Computed values

Task: estimate the DFT-PBE result for rhombohedral Co₃RuSi₄ (No. 146) (+1.5% biaxial strain in the (0001) plane).
Answer: net moment 0.1 μB/atom

Task: estimate the PBE+U result for LiFeS2O8 (C2/m) (at 6 GPa).
Answer: net moment 0.4 μB/atom

Task: estimate the DFT-PBEsol result for alpha-O₅SV (spins alternating (100) planes).
Answer: net moment 0.0 μB/atom

Q: What does PBE+U give for rhombohedral Li₂MgMn₃O₈ (No. 166)?
A: The net moment is 0.6 μB/atom.
Measurements on Li2MgMn3O8 (P4332) find a net moment of 0.643 μB/atom (roughly, at 1.8 K, by magnetisation measurements, on a polycrystal).

Task: estimate the SCAN result for cubic MnTe (manganese(II) telluride) (No. 225) (remark: not the ground state).
Answer: net moment 2.4 μB/atom

Q: What does optB86b-vdW give for GeFe2O4 (Fd-3m) (+1.5% biaxial strain in the (111) plane)?
A: The net moment is 1.1 μB/atom.

Q: What does DFT-r2SCAN give for K14Mn2O9 (P-3)?
A: The net moment is 0.4 μB/atom.

Q: What does optB88-vdW give for rhombohedral FeGaO₃ (No. 155) (+2.4% biaxial strain in the (11-20) plane) (remark: not the ground state)?
A: The net moment is 1.0 μB/atom.
Experimentally, unstrained FeGaO3 (orthorhombic Pc2_1n, Pna21) has a saturation moment per atom of 0.09 μB (ceramic, 5 K, vibrating sample magnetometry).

Task: estimate the r²SCAN+rVV10 result for CoZnTe2 (R3m).
Answer: net moment 0.6 μB/atom

Q: What does DFT-r2SCAN give for full-Heusler Co₂FeGe?
A: The net moment is 1.5 μB/atom.
Experimentally, Co2FeGe (Fm-3m) has a saturation moment per atom of 1.498 μB (polycrystal, saturation magnetization).

Q: What does vdW-DF-cx give for trigonal AuCrTe₂ (No. 164)?
A: The net moment is 0.8 μB/atom.

Q: What does DFT (LDA) give for orthorhombic Co₇Ni (No. 25) (+1.5% biaxial strain in the (001) plane, other dimensions held)?
A: The net moment is 1.6 μB/atom.

Q: What does mBJ give for rhombohedral Al₃O₆V (No. 146) (+2% biaxial strain in the (0001) plane)?
A: The net moment is 0.2 μB/atom.

Q: What does DFT (LDA) give for rhombohedral HgMnSSe (No. 160) (remark: not the ground state)?
A: The net moment is 1.2 μB/atom.

Q: What does PW91+U give for an isolated sheet of NiF₂ (nickel(II) fluoride)?
A: The net moment is 0.7 μB/atom.

Task: estimate the DFT-r2SCAN result for rhombohedral Cr₄MgS₈ (No. 160).
Answer: net moment 0.8 μB/atom

Task: estimate the AM05 result for alpha-manganese(II) sulfate (spins ferromagnetic).
Answer: net moment 0.8 μB/atom

Task: estimate the DFT-PBEsol result for rhombohedral FeMnO₆Sb₂ (No. 146) (remark: not the ground state; doubtful).
Answer: net moment 0.7 μB/atom

Task: estimate the WC result for tetragonal FeWZn₂ (No. 123).
Answer: net moment 0.7 μB/atom

Task: estimate the revPBE result for monoclinic Co₂Ni₂PtSi₃ (No. 6) (on the lattice of Co2Ni2GeSi3).
Answer: net moment 0.1 μB/atom

Q: What does DFT-PBEsol give for trigonal Pr₂O₃ (praseodymium sesquioxide) (No. 164) (-0.5% uniaxial strain along [0001])?
A: The net moment is 0.8 μB/atom.

Q: What does DFT-PBE give for rhombohedral Bi₂FeO₆Sc (No. 146) (+0.75% uniaxial strain along [0001]) (remark: not the ground state)?
A: The net moment is 0.5 μB/atom.

Q: What does optB88-vdW give for cubic Co₃Fe (No. 221)?
A: The net moment is 1.8 μB/atom.

Task: estimate the vdW-DF-C09 result for monoclinic CoFe₄Ni (No. 6) (+6.75% shear strain between [100] and [010]).
Answer: net moment 2.0 μB/atom

Q: What does DFT-PBE give for RuMnO4 (Cmmm) (remark: doubtful)?
A: The net moment is 0.3 μB/atom.

Task: estimate the DFT-PBEsol result for orthorhombic Co₃In₂Ni (No. 38).
Answer: net moment 0.7 μB/atom

Q: What does LDA+U give for K2NiF4 (I4/mmm)?
A: The net moment is 0.0 μB/atom.

Task: estimate the PBE+rVV10L result for LiLa2RuO6 (P21/c) (-1.5% biaxial strain in the (010) plane).
Answer: net moment 0.3 μB/atom

Q: What does revPBE give for hexagonal Co₃Pd (No. 187)?
A: The net moment is 1.4 μB/atom.

Task: estimate the PBE+U result for trigonal F₆MnNa₂ (No. 164).
Answer: net moment 0.3 μB/atom

Task: estimate the WC result for orthorhombic O₈VWZr₂ (No. 65).
Answer: net moment 0.2 μB/atom

Task: estimate the PBE+U result for monoclinic MnMo₂NaO₈ (No. 15).
Answer: net moment 0.3 μB/atom